According to r2SCAN meta-GGA, tetragonal HfGaAl (space group P4/nmm) has a volume per atom of 17.3 Å3/atom.
Experiment gives NaBaBO3 (C2/m) a volume of 13.52 Å³/atom (296 K, diffraction). At the DFT (PBEsol) level, monoclinic NaBaBO3 (space group C2/m) shows a volume per atom of 13.4 Å3/atom.
At the r2SCAN meta-GGA level, monoclinic Mg3BeGe4P8 (space group C2) shows a volume per atom of 20.9 Å3/atom.
At the HSE06 hybrid DFT level, orthorhombic ZnHfN2 (space group Fdd2) shows a volume per atom of 13.5 Å3/atom.
At the r2SCAN meta-GGA level, La3Cu (space group Imm2) shows a volume per atom of 30.2 Å3/atom.
At the r2SCAN meta-GGA level, monoclinic In6PAs5 (space group Cm) shows a volume per atom of 28.0 Å3/atom.
According to r2SCAN meta-GGA, monoclinic RuAsSe (space group P21/c) has a volume per atom of 17.7 Å3/atom.
At the DFT (PBEsol) level, Co3Ni (space group P63/mmc) shows a volume per atom of 10.4 Å3/atom.
At the r2SCAN meta-GGA level, monoclinic Ru2Co3Ni2 (space group Cm) (remark: doubtful) shows a volume per atom of 11.8 Å3/atom.
At the BEEF-vdW level, tetragonal Mn3CuIn4 (space group I4/mmm) (remark: not the ground state) shows a volume per atom of 18.2 Å3/atom.
At the PET-OMat-S (machine-learned potential) level, tetragonal AgIn4 (space group I4/m) shows a volume per atom of 25.1 Å3/atom.
In the lab, Ni3Fe (Pm-3m) shows a volume of 11.14 Å³/atom (diffraction). According to r2SCAN+rVV10, hexagonal Ni3Fe (space group P63/mmc) has a volume per atom of 10.7 Å3/atom.